Benchmark for AgInW2O8 (P2/c)

Volume. Calculations give 12.42 Å³/atom with r²SCAN+rVV10, 13.36 Å³/atom with MACE-MPA-0 (machine-learned potential), 12.77 Å³/atom with HSE06 hybrid DFT, 12.6 Å³/atom with r2SCAN meta-GGA, 12.44 Å³/atom with GGA-PBEsol and 12.45 Å³/atom with PET-MAD-S 1.6+D3(BJ) (machine-learned potential). In the lab it is 12.95 Å³/atom (diffraction).